compound  symmetry  measured  method  remark  energy of formation [eV/atom]
Hg2AsCl  P3m1  -  LAK  doubtful: it includes the strain energy of another functional's geometry  -0.14
platinum antimonide (PtSb)  F-43m  PtSb (P63/mmc): formation enthalpy = -105 kJ/mol, or -0.545 eV/atom (298.15 K, direct synthesis calorimetry)  DFT-PBEsol  -  -0.06